{"compound": "Pb5SnSe6", "space_group": "#38", "system": "sheet, 2-layer-thick film", "method": "rev-vdW-DF2", "remark": "doubtful", "E_vac − E_VBM [eV]": 4.38}
{"compound": "12H-cadmium iodide", "space_group": "#164", "system": "sheet, 1 ML", "method": "HSE06+D3", "calculated electronic band gap [eV]": 3.48, "measured": "bulk CdI2 (phase not stated): band gap 3.5 eV"}
{"compound": "Hf3TaFe4", "space_group": "P4/mmm", "system": "(110) surface, 4.3 Å film", "method": "GGA-PBEsol", "electron work function [eV]": 4.06}
{"compound": "Y4Ir2Pd", "space_group": "C2/m", "method": "HSE06 hybrid DFT", "DOS within ~0.4 eV of E_F [states/eV per atom]": 0.430}
{"compound": "BaYMnS4", "space_group": "#11", "method": "HSE06 hybrid DFT", "DOS within ~0.4 eV of E_F [states/eV per atom]": 0.059, "DOS spin polarization near E_F [%]": 98.86, "max. atomic spin moment m_s [μ_B]": 3.754}
{"compound": "stannite Cu2HgGeS4", "space_group": "#121", "system": "Mo-on-Hg substitution, 1 of 4 replaced", "method": "DFT-LDA", "remark": "doubtful: the moment doesn't fit the electron count, so bands are partly filled on this k-mesh", "calculated HOMO-LUMO energy gap ΔE_HL [eV]": 0.000}
{"compound": "Ag4Cd2SiGeS8", "space_group": "#6", "method": "DFT-LDA", "conduction-band effective mass [mₑ]": 0.16}
{"compound": "wolframite-type scandium niobate", "system": "In-on-Sc substitution, 1 of 4 replaced", "method": "revPBE0", "calculated widest DOS gap near the Fermi level E_F [eV]": 5.908, "calculated HOMO-LUMO energy gap ΔE_HL [eV]": 5.908, "measured": "ScNbO4 (P2/c): optical gap 4.8 eV (from a fit with excitons, not a Tauc plot, at room temperature, by diffuse reflectance, on a powder)"}
{"compound": "PdCuP2O7", "space_group": "#5", "method": "GGA-PBEsol", "remark": "not the ground state; doubtful: the average over energy may be far from the value at the Fermi level itself, and can even change the other way", "DOS within ~0.4 eV of E_F [states/eV per atom]": 0.595, "DOS spin polarization near E_F [%]": -5.16}
{"compound": "Sr2ScPt4Zn3", "space_group": "#115", "system": "neutral Zn-on-Sc antisite defect, 40-atom simulation cell, with respect to the elemental phases", "method": "MACE-MPA-0 (machine-learned potential)", "ΔE_f [eV]": 0.83}
{"compound": "Mg2MnIr5B2", "space_group": "P4/mbm", "system": "Cu substituting for Ir (4-fold site), 1 in 20", "method": "GGA-PBEsol", "remark": "not the ground state", "ΔE_sub [eV]": 1.06}
{"compound": "Co2PtNiAl2", "space_group": "#99", "system": "(110) surface, film 7.9 angstroms in thickness", "method": "vdW-DF2", "electron work function [eV]": 5.16}
{"compound": "Ba6Sr5CaMg4", "space_group": "#12", "method": "PET-MAD-S 1.6 (machine-learned potential)", "V/N [Å3/atom]": 49.5}
{"compound": "orthorhombic zinc silicon nitride", "space_group": "#33", "system": "Ge-on-N substitution (site 2 of 2), 1 of 16 replaced", "method": "RS-DDH", "calculated HOMO-LUMO energy gap ΔE_HL [eV]": 1.472, "net spin magnetization integrated over the cell [μ_B]": 1, "max. atomic spin moment m_s [μ_B]": 0.294}
{"compound": "iodine", "space_group": "#13", "system": "neutral H interstitial, 32-atom host supercell", "method": "r2SCAN+D3(BJ)", "net spin magnetization integrated over the cell [μ_B]": 0.999, "max. atomic spin moment m_s [μ_B]": 0.221}
{"compound": "Ba2ZrSnO6", "space_group": "P4/mmm", "system": "neutral Sn interstitial, 30-atom cell", "method": "HSE06 hybrid DFT", "calculated widest DOS gap near the Fermi level E_F [eV]": 3.247, "calculated HOMO-LUMO energy gap ΔE_HL [eV]": 3.247, "measured": "undoped BaZr0.5Sn0.5O3 (alloy, Pm-3m): band gap 4.2 eV (UV-vis diffuse reflectance at room temperature)"}
{"compound": "RuCo2CuAl4", "space_group": "#166", "system": "neutral Cu vacancy, 32-atom host supercell", "method": "r2SCAN meta-GGA", "DOS within ~0.4 eV of E_F [states/eV per atom]": 0.510}
{"compound": "K3H2F", "space_group": "Immm", "system": "(100) surface, 3.9 Å film", "method": "HSE06 hybrid DFT", "E_surf [J m-2]": 0.21}
{"compound": "NbVMo2", "space_group": "#225", "method": "HSE06 hybrid DFT", "DOS within ~0.2 eV of E_F [states/eV per atom]": 0.543, "average v_F [10⁵ m/s]": 7.979}
{"compound": "PtAg7", "space_group": "#225", "system": "neutral N interstitial, in the platinum-rich limit, using a cell of 32 atoms", "method": "r2SCAN meta-GGA", "remark": "doubtful", "ΔE_f [eV]": 3.01}
{"compound": "tristrontium aluminate", "space_group": "#139", "system": "(101) surface, film 11.0 angstroms in thickness", "method": "r2SCAN+D4", "calculated electronic band gap [eV]": 2.84, "measured": "bulk Sr3Al2O6 (Pa-3): band gap 6.3 eV"}
{"compound": "ilmenite nickel titanate", "system": "Si-on-Ni substitution, 1 of 8 replaced", "method": "r2SCAN meta-GGA", "remark": "not the ground state", "ΔE_sub [eV]": -1.17}
{"compound": "InGeGaTe3", "space_group": "#156", "system": "Si-on-Ga substitution, 1 of 4 replaced", "method": "DFT-LDA", "remark": "doubtful", "DOS within ~0.4 eV of E_F [states/eV per atom]": 0.364}
{"compound": "TiTaNbRh", "space_group": "#216", "system": "(110) surface, film 8.9 angstroms in thickness", "method": "GGA-PBEsol", "DOS within ~0.2 eV of E_F [states/eV per atom]": 1.136}
{"compound": "Y3PdZn3Si2", "space_group": "#157", "method": "r2SCAN meta-GGA", "cell parameter a [Å]": 6.864, "lattice parameter c [Å]": 4.229}
{"compound": "InB4PSb4", "space_group": "#82", "system": "neutral Sb vacancy, 30-atom simulation cell, with respect to the elemental phases", "method": "N12", "remark": "doubtful: it includes the strain energy of another functional's geometry", "ΔE_f [eV]": 1.76}
{"compound": "BaMn2PAs", "space_group": "#107", "method": "GGA-PBEsol", "elastic constant C13 [GPa]": 64.12, "elastic constant C33 [GPa]": 116.0, "elastic constant C44 [GPa]": 54.95, "max. atomic spin moment m_s [μ_B]": 1.558, "ν_H": 0.267, "v_L (polycrystal) [km s⁻¹]": 4.908}
{"compound": "Mg2LaSnGe", "space_group": "I4mm", "system": "(100) surface, 8.8 Å film", "method": "GGA-PBEsol", "DOS within ~0.2 eV of E_F [states/eV per atom]": 0.660}
{"compound": "Sn2PtS6", "space_group": "#12", "method": "optB86b-vdW", "remark": "doubtful: it includes the strain energy of another functional's geometry", "formation energy [eV/atom]": -0.56}
{"compound": "ordered InSe0.5S0.5", "space_group": "#44", "method": "rVV10", "G_H [GPa]": 13.70, "E_Hill [GPa]": 35.52, "ν_H": 0.296}
{"compound": "YFe2Ga2C", "space_group": "#123", "system": "neutral C-on-Ga antisite defect, 24-atom host supercell", "method": "DFT-LDA", "DOS within ~0.4 eV of E_F [states/eV per atom]": 0.748, "DOS spin polarization near E_F [%]": 11.95, "net spin magnetization integrated over the cell [μ_B]": 2.324, "max. atomic spin moment m_s [μ_B]": 0.557}
{"compound": "Fe4Co5", "space_group": "#139", "system": "(110) surface, film 11.9 angstroms in thickness", "method": "r2SCAN meta-GGA", "average distance from each atom to its closest neighbor [Å]": 2.418, "distance between the top and bottom atomic planes of the slab [Å]": 10.04, "shortest interatomic distance [Å]": 2.385}